Task: estimate the PBEsol result for tetragonal At1 Cd2 P1 (I-42d).
Answer: elastic Debye temperature 142.9 K

Task: estimate the vdW-DF2 result for monoclinic F2 N2 Zn1 (C2/m) (1 GPa) (remark: without LO-TO splitting).
Answer: top optical phonon 2420 cm⁻¹

Q: What does vdW-DF3-opt2 give for monoclinic Ge1 Li1 Na1 Se4 Zn1 (Pc) (remark: doubtful: it includes the strain energy of another functional's geometry)?
A: The energy of formation is -0.75 eV per atom.

Q: What does PBEsol+D3 give for monoclinic ordered Sr3As0.5P1.5 (Cm)?
A: The hole mass (harmonic mean over directions) is 0.329 m_e.

Q: What does HSE06 give for trigonal Au1 La1 P2 Zn1 (P3m1) (remark: doubtful: the cell is unstable against strain in DFT)?
A: The elastic constant C11 is 165.7 GPa, the elastic constant C12 is 49.42 GPa, the elastic constant C13 is 47.07 GPa, the elastic constant C33 is 153.6 GPa and the elastic constant C44 is -4.43 GPa.

Task: estimate the GLLB-SC result for trigonal ordered Mg0.25Cd0.75Te (P3m1).
Answer: computed smallest direct gap 1.819 eV

Q: What does r²SCAN give for tetragonal Ag1 Ba1 K1 Se4 V1 (I-4)?
A: The density is 4.637 g/cm³, the mean distance to the nearest neighbour is 2.624 Å, the lattice constant a is 7.627 Å, the lattice constant c is 8.016 Å and the mean distance from the K site to its 4 nearest neighbours is 3.138 Å.

Q: What does rSCAN give for trigonal Al2 As1 Ga1 N2 (P3m1)?
A: The density of states within about 0.4 eV of the Fermi level is 0.115 states/eV per atom.

Task: estimate the HSE06 result for ScRhNiHg (F-43m).
Answer: density of states within about 0.2 eV of the Fermi level 0.503 states/eV per atom, mean Fermi velocity 3.908 10⁵ m/s, elastic constant C11 123.2 GPa, elastic constant C12 157.3 GPa and elastic constant C44 63.37 GPa

Q: What does mTASK give for Cs2AgInCl6 double perovskite (Fm-3m)?
A: The computed smallest direct gap is 2.230 eV.

Task: estimate the HSE06 result for rhombohedral Hf2 Pt1 V3 (R-3m) (uniaxial [0001] strain of +1.5%, laterally clamped) (remark: without LO-TO splitting).
Answer: top optical phonon 305 cm⁻¹

Q: What does HSE06 give for SrO2 (Cmcm) (on the lattice of CaO2)?
A: The mean distance to the nearest neighbour is 1.766 Å and the mean distance from the Sr site to its 8 nearest neighbours is 2.405 Å.

Q: What does HSE06+D3(BJ) give for ZrSHCl (R3m) (+2.4% uniaxial strain along [1-100]) (remark: without LO-TO splitting)?
A: The top optical phonon is 1416 cm⁻¹.

Task: estimate the r²SCAN result for wolframite-type InVO4 (remark: without LO-TO splitting).
Answer: top optical phonon 827 cm⁻¹
In experiments on InVO4 (Cmcm), the highest zone-centre phonon is 918 cm⁻¹ (Raman).

Task: estimate the HSE06 result for Cd2C3 (C2/m).
Answer: lowest optical phonon at the zone centre (negative if imaginary) 42.26 cm⁻¹

Q: What does optPBE-vdW give for CaRhSi (P4/nmm)?
A: The density of states within about 0.2 eV of the Fermi level is 0.499 states/eV per atom.

Task: estimate the PBEsol result for tetragonal Br1 Cl1 Sr1 (P4/nmm).
Answer: lowest optical phonon at the zone centre (negative if imaginary) 51.72 cm⁻¹, mean lattice thermal conductivity at 300 K 1.560 W/(m K), lattice thermal conductivity across the c axis at 300 K 1.619 W/(m K), lattice thermal conductivity along the c axis at 300 K 1.442 W/(m K) and mean lattice thermal conductivity at 300 K with a single isotope of each element 1.564 W/(m K)

Task: estimate the r²SCAN result for CaRh3GaGe (P-6m2).
Answer: energy of formation -0.74 eV per atom

Q: What does PET-OMAD-S (machine-learned potential) give for rhombohedral Al1 S2 Sn1 (R-3m) (remark: without LO-TO splitting)?
A: The top optical phonon is 416 cm⁻¹.

Q: What does HSE03 give for Mg4CoNiO6 (C2/m)?
A: The mean electron mass is 4.63 electron masses.

Task: estimate the PBEsol result for cubic Cu3 Sn1 (Pm-3m).
Answer: energy of formation 0.02 eV per atom
Experimentally, Cu3 Sn1 (ε) has a formation enthalpy of -30 kJ/mol.

Task: estimate the WC result for cubic Hf1 Ru1 Te1 (F-43m).
Answer: lowest optical phonon at the zone centre (negative if imaginary) 160.3 cm⁻¹

Q: What does LDA give for hexagonal Al1 Mo1 N1 Si1 (P63mc) (remark: doubtful: it includes the strain energy of another functional's geometry)?
A: The energy of formation is -0.30 eV per atom.

Task: estimate the r²SCAN result for tetragonal Mo3 Ta1 (P4/mmm).
Answer: elastic Debye temperature 402.5 K